At the BLYP level, orpiment (As2S3) (P21/c) shows a mean atomic volume of 52.1 Å3/atom. Experimentally, it has a volume of 23.38 Å³/atom (diffraction). According to rVV10, FeSi2 (Cmce, #64) has a mean atomic volume of 12.7 Å3/atom. As measured, FeSi2 (Cmce) has a volume of 12.54 Å³/atom (diffraction). According to hybrid DFT (HSE06), FeNaO2 (Pna21, #33) has a mean atomic volume of 13.6 Å3/atom. Experiment gives it a volume of 13.60 Å³/atom (diffraction). At the revTPSS level, AuI (P42/ncm, #138) shows a mean atomic volume of 33.3 Å3/atom. In the lab, AuI (P42/ncm) shows a volume of 32.48 Å³/atom (diffraction). According to optB86b-vdW, MgCu2-type Al2Ca has a mean atomic volume of 21.0 Å3/atom. Experiment gives Al2Ca (Fd-3m) a volume of 21.49 Å³/atom (diffraction). According to B3LYP, chalcopyrite GaCuS2 has a mean atomic volume of 19.8 Å3/atom. Measurements on it find a volume of 18.72 Å³/atom (diffraction). At the DFT (r2SCAN) level, tetragonal CsPb2Br5 (I4/mcm) shows a mean atomic volume of 35.4 Å3/atom. According to BLYP, CdP4 (P21/c, #14) has a mean atomic volume of 22.8 Å3/atom. Experiment gives it a volume of 20.67 Å³/atom (diffraction).